Calculated properties

We ran B3PW91 on Sc3Al2N5 (I-4m2, No. 119) and found that its computed band gap is 3.6 eV. We ran SG4 on CdN3 (P21/c, No. 14) (under an applied pressure of 4 GPa) and found that its computed band gap is 0.8 eV. We ran HISS on Fe3B (I-42m) (-1.2% biaxial strain in the (100) plane) and found that its computed band gap is 0.0 eV. When Sn2CdS3 (I4/mmm, No. 139) (ordered, space group I4/mmm) is calculated with hybrid DFT (HSE06), the computed band gap is 0.0 eV. We ran hybrid DFT (HSE06) on Ag2PdO2 (Immm) (+2% biaxial strain in the (010) plane) and found that its computed band gap is 1.1 eV. We ran DFT (PBEsol) on BaMgIn3 (I-4m2, No. 119) (under an applied pressure of 1 GPa) and found that its computed band gap is 0.0 eV. We ran hybrid DFT (HSE06) on TiMnPtZn (I-4m2, No. 119) (remark: doubtful) and found that its computed band gap is 0.4 eV. We ran WC on Li2YLuS4 (I-4m2, No. 119) and found that its computed band gap is 1.7 eV. When Mg2ZnHgSe4 (Cm, No. 8) (uniaxially strained by +1% along [100]) is calculated with hybrid DFT (HSE06), the computed band gap is 1.9 eV. We ran vdW-DF3-opt2 on C6F8O4 (P-1, No. 2) (under an applied pressure of 3 GPa) and found that its computed band gap is 3.0 eV. When La3Rh4Sn4 (Immm, No. 71) is calculated with DFT (PBEsol), the computed band gap is 0.0 eV. When Nb2CrRh (P4/mmm, No. 123) is calculated with mTASK, the computed band gap is 0.0 eV. We ran hybrid DFT (HSE06) on Lu2BiO2 (I4/mmm) (at 4 GPa) and found that its computed band gap is 0.0 eV. When Lu2BiO2 (ThCr2Si2 type, I4/mmm) at ambient pressure is measured, the band gap is 0 eV (a metal, no gap). When Cs2TaOCl5 (I4mm) is calculated with GW (G₀W₀@HSE06), the computed band gap is 6.1 eV. We ran hybrid DFT (HSE06) on SrSbAsO6 (P312) (+4.5% shear strain between [1-100] and [0001]) and found that its computed band gap is 5.0 eV. We ran r²SCAN+rVV10 on BaIn2B2O7 (Cmcm, No. 63) and found that its computed band gap is 3.4 eV. When Cu2SiSe3 (Cc, No. 9) is calculated with PBEsol+D3(BJ), the computed band gap is 0.3 eV. When HgO (P3221, No. 154) (-0.75% biaxial strain parallel to (10-10)) is calculated with HSE06+D3, the computed band gap is 2.6 eV. In experiments on unstrained HgO (Pnma), the band gap is 2.19 eV (powder, photoconductivity). We ran r²SCANh on BaSiOSe2 (P212121) (on the lattice of SrSiOSe2) and found that its computed band gap is 3.9 eV. We ran hybrid DFT (HSE06) on Ca2PtCuAl4 (Amm2, No. 38) and found that its computed band gap is 0.0 eV. We ran hybrid DFT (HSE06) on La2Hf2O7 (P21, No. 4) (constrained to the La2Ti2O7 lattice) and found that its computed band gap is 5.6 eV. In the lab, La2Hf2O7 (amorphous) shows an optical gap of 5.43 eV (film, indirect, annealed at 850 C, transmittance Tauc plot). We ran DFT (PBEsol) on Ti5WRu4 (P4/mmm, No. 123) (under an applied pressure of 8 GPa) and found that its computed band gap is 0.0 eV. We ran hybrid DFT (HSE06) on MgHg4SeTe4 (Imm2, No. 44) and found that its computed band gap is 0.4 eV. When PtGe3S4 (Pmmm, No. 47) is calculated with PBEsol+SOC, the computed band gap is 0.0 eV.